{"compound": "wurtzite mercury(II) selenide", "method": "PBE", "incompressibility [GPa]": 42, "experiment": "HgSe (F-43m): bulk modulus = 51.66 GPa (ultrasonic elastic constants)"}
{"compound": "B2 nickel monosilicide", "method": "RPBE", "incompressibility [GPa]": 163, "experiment": "NiSi (Pnma): bulk modulus = 165 GPa (powder, 300 K, synchrotron X-ray diffraction in a diamond anvil cell)"}
{"compound": "orthorhombic W2MoS9", "space_group": "#65", "method": "PET-OMAD-S (machine-learned potential)", "incompressibility [GPa]": 74}
{"compound": "simple cubic elemental bismuth", "method": "revPBE+D3", "incompressibility [GPa]": 55, "experiment": "Bi (I, R-3m): bulk modulus = 31.5 GPa"}